formula; space group; case; observed; functional; volume per atom [Å3/atom]
tetragonal WBaSe4; I4_1/amd; -1% isotropic strain within the (001) plane; -; PET-OMat-S+D3(BJ) (machine-learned potential); 34.8
tetragonal ZrYAs; I4/mmm; -; -; r2SCAN; 22.1
monoclinic ScGaInAsS3; Cm; -; -; PBEsol; 25.9
trigonal HgCd5S4Se2; P3m1; -; -; PET-OMAD-S+D3(BJ) (machine-learned potential); 25.2
monoclinic YSi (yttrium monosilicide); P2_1/m; -; -; LDA; 20.6
tetragonal Au2KRbC4; I4/mmm; -; -; r2SCAN; 25.0
cubic SnMg6S8; Fm-3m; -; -; PET-MAD-S 1.6 (machine-learned potential); 18.9
WFe4; I4/mmm; -; -; HSE06; 13.0
cubic Pt2YMg; Fm-3m; -; -; TM; 18.4
orthorhombic ZnHg2SeTe2; Imm2; 6 GPa; -; PBEsol; 27.3
NbAs; I41md; -2% biaxial strain in the (110) plane; unstrained NbAs (I41md): volume = 17.39 Å³/atom (diffraction); LDA; 16.3
Sc2FeRuIn2; Amm2; +1.2% uniaxial strain along [100]; -; MACE-MPA-0 (machine-learned potential); 18.3
tetragonal NbSiBi; P4/nmm; -; -; r2SCAN+SOC; 19.6
rhombohedral IrLa2Ba; R3m; -; -; PBEsol; 38.1
CaC2-type barium peroxide; -; uniaxially strained by -1.5% along [110]; unstrained BaO2 (I4/mmm): volume = 16.33 Å³/atom (diffraction); r2SCAN+D4; 16.3
orthorhombic ZnPtZr; Cmcm; -; -; r2SCAN; 17.4